ZnTe (space group P6_3mc, #186), ε_[0001] = -0.5%, uniaxial | DFT-PBEsol | average volume per atom 27.7 Å³ per atom; vs expt.: unstrained ZnTe (F-43m): volume 28.22 Å³/atom (diffraction)
Ta2WMo2 (space group Fmmm, #69) | DFT-PBEsol | average volume per atom 16.2 Å³ per atom
TaNb5N6 (space group Cm, #8), (001)-plane biaxial strain: -1.5% | PET-OMAD-S (machine-learned potential) | average volume per atom 10.2 Å³ per atom
RuCoSi4 (space group R-3m, #166), P = 8 GPa | DFT-PBEsol | average volume per atom 13.1 Å³ per atom
As8Te9 (space group R-3m, #166) | DFT (LDA) | average volume per atom 26.3 Å³ per atom
Sr5Fe2WO10 (space group I4/mmm, #139) | PBE+U | average volume per atom 14.7 Å³ per atom
cubic SrSnO3 (space group Pm-3m, #221) | PET-OMat-S (machine-learned potential) | average volume per atom 13.9 Å³ per atom; vs expt.: SrSnO3 (Pnma): volume 13.07 Å³/atom (diffraction)
InBr (space group Cmcm, #63), P = 4.5 GPa | DFT (r2SCAN) | average volume per atom 27.8 Å³ per atom; vs expt.: InBr (Cmcm) at ambient pressure: volume 32.67 Å³/atom (diffraction)
wurtzite AlSb (space group P63mc), +1.5% biaxial strain in the (0001) plane | MS2 | average volume per atom 30.1 Å³ per atom; vs expt.: unstrained AlSb (F-43m): volume 28.86 Å³/atom (diffraction)
Ba3N (space group P6_3/mcm, #193), ε_[0001] = +0.5%, uniaxial | DFT-PBE | average volume per atom 45.6 Å³ per atom
AlAg (space group C2/m), +1% biaxial strain in the (100) plane | PET-MAD-S 1.6 (machine-learned potential) | average volume per atom 16.5 Å³ per atom; vs expt.: unstrained AlAg (R-3m): volume 17.18 Å³/atom (diffraction)
RuIrGeSi (space group P4mm), -1% biaxial strain in the (001) plane | DFT-PBEsol | average volume per atom 13.3 Å³ per atom
PbO (space group P42/mmc) | PET-OMat-S (machine-learned potential) | average volume per atom 21.0 Å³ per atom; vs expt.: PbO (P4/nmm): volume 19.67 Å³/atom (182 K, diffraction)
GeBi2S2Te2 (space group Cm, #8), P = 4 GPa | PET-MAD-S 1.6 (machine-learned potential) | average volume per atom 27.9 Å³ per atom
elpasolite Cs2LiLaBr6 | MACE-MPA-0+D3(BJ) (machine-learned potential) | average volume per atom 35.3 Å³ per atom
cubic Laves phase CaPd2, P = 8 GPa | MACE-MPA-0 (machine-learned potential) | average volume per atom 17.9 Å³ per atom
Sn5Si7 (space group P3m1) | GFN1-xTB (tight binding) | average volume per atom 26.1 Å³ per atom
HgZnS2 (space group P3m1), -3% biaxial strain in the (0001) plane | Stillinger-Weber (force field) | average volume per atom 21.6 Å³ per atom
CoNiAu2Sn4 (space group C2/m, #12), (001)-plane biaxial strain: -4.5% | DFT-PBEsol | average volume per atom 18.5 Å³ per atom
In2GaAs3 (space group I-4m2, #119), (001)-plane biaxial strain: -0.8% | DFT-PBE | average volume per atom 27.3 Å³ per atom
Sr2TiFeO6 (space group Fm-3m, #225) | DFT-PBEsol | average volume per atom 11.1 Å³ per atom
Sn2GeSiO8 (space group Imm2, #44), (001)-plane biaxial strain: -3.6% | rigid-ion Morse (force field) | average volume per atom 10.0 Å³ per atom
L10 FePt (space group P4/mmm) | CHGNet 0.3.0 (machine-learned potential) (remark: doubtful: it relaxed to a cell whose proportions differ from the given one's by over 8%) | average volume per atom 14.0 Å³ per atom; vs expt.: volume 13.80 Å³/atom (diffraction)
In5GaN5Sb (space group P3m1, #156) | DFT-PBE | average volume per atom 18.1 Å³ per atom